DFT results

## α-silicon nitride, -1.5% uniaxial strain along [0001], other dimensions held
PET-MAD-S 1.6 (machine-learned potential) results
energy relative to the unstrained cell: 3.383 meV/atom
uniaxial stress, positive in tension: -6.978 GPa

## K5AgSe3 in P-62m, +1.5% biaxial strain in the (0001) plane
PBE+D3 results
calculated band gap: 1.05 eV

## B1 silicon carbide, +3% biaxial strain in the (001) plane
PET-OMat-S (machine-learned potential) results
volume: 8.7 Å³ per atom
observed: unstrained SiC (R3m): volume = 10.33 Å³/atom (diffraction)

## vanadium diselenide (VSe2), 2D slab
DFT-PBEsol results
formation energy: -0.70 eV per atom